Simulation summary

At the r²SCAN level, A15 V3Pb (space group Pm-3n) shows a volume of 15.6 A^3/atom. As measured, V3Pb (Pm-3n) has a volume of 15.04 Å³/atom (diffraction).